Calculated properties

Y2C (yttrium hypocarbide) (Cmcm, No. 63) by SOGGA → V/N 23 Å³ per atom [lab value: Y2C (R-3m): volume 22.71 Å³/atom (diffraction)]
CaLa (P-3m1) by r2SCAN-L → V/N 40 Å³ per atom
TaPt (Amm2) by PBEsol → V/N 16 Å³ per atom
ZnGa2S4 (zinc gallium sulfide) (I-42m, No. 121) by HISS+SOC → V/N 21 Å³ per atom
cubic perovskite caesium calcium bromide (Pm-3m, No. 221), +1% uniaxial strain parallel to [001] by CHGNet 0.3.0 (machine-learned potential) → V/N 39 Å³ per atom
Ga3AlP2Sb2 (Cmm2, No. 35) by rVV10+SOC → V/N 25 Å³ per atom
Nb3V2Ge (Cmmm, No. 65) by r2SCAN → V/N 16 Å³ per atom
Na2NiPd2Se4 (Fmmm) by HSE06 → V/N 23 Å³ per atom